First-principles data

crystal & space group & functional & result & observed \\
\hline
rhombohedral CaThTe2 & R3m & HSEsol & E_form -1.5 eV per atom & - \\
trigonal SrHgF3 & P-3m1 & G₀W₀@r²SCAN (with r²SCAN's spin-orbit coupling added) & calculated spin-orbit-corrected G0W0 minimum direct gap 5.20 eV; calculated difference between the direct and fundamental band gaps (G0W0+SOC) 1.48 eV & - \\
tetragonal Sr2AuTaO6 & I4/m & r²SCANh & magnetic moment 0.0 μB per atom & - \\
rhombohedral Cs3Ru2Cl9 & R3m & r²SCAN+rVV10 & volume per atom 27 Å^3/atom & Cs3Ru2Cl9 (P63/mmc): volume 28.31 Å³/atom (diffraction) \\
monoclinic MnFeCo2P2 & P2_1/m & DFT-PBE & largest atom-resolved magnetic moment 2.63 Bohr magnetons; μ_0M 0.89 T; modulus of the electron spin polarization P(E_F) 22 %; energy gain of the FM state over the most stable alternative spin configuration 111 meV per magnetic atom & - \\
CsNi2AuSe4 & Cmmm & hybrid DFT (HSE06) & calculated minimum direct band gap 1.32 eV & - \\
rhombohedral HgPt2Se3 & R-3m & hybrid DFT (HSE06) & calculated band-gap energy 0.1 eV & - \\
trigonal Mg2AlSbSe5 & P3m1 & DFT (r2SCAN) & mass per unit volume 4.47 g/cc; E_compound − E_competing phases 32 meV atom⁻¹; cohesion energy 3.46 eV per atom & - \\
LiMn5O6 & C2/m & r²SCAN+U & E_form -2.0 eV per atom & - \\
hexagonal Gd(OH)3 & - & r²SCAN+rVV10 & magnetic moment 0.0 μB per atom & saturation moment per atom 0.9986 μB (powder, in a saturating field, 2 K, SQUID magnetisation) \\
monoclinic RbCrF4 & C2/c & r²SCAN+U & E_form -3.1 eV per atom & - \\
trigonal Na4FeO2F3 & P-3m1 & r²SCAN+U & volume per atom 11 Å^3/atom & - \\